Crystal; System; Functional; Calculated widest gap near the Fermi level [eV]; Calculated gap between filled and empty levels [eV]; experiment
lonsdaleite Si; substitutional Pt, 1 in 48; BLYP; 0.237; 0.237; undoped Si (4-layer polytype, P63/mmc): band gap = 1.2 eV (optical transmission)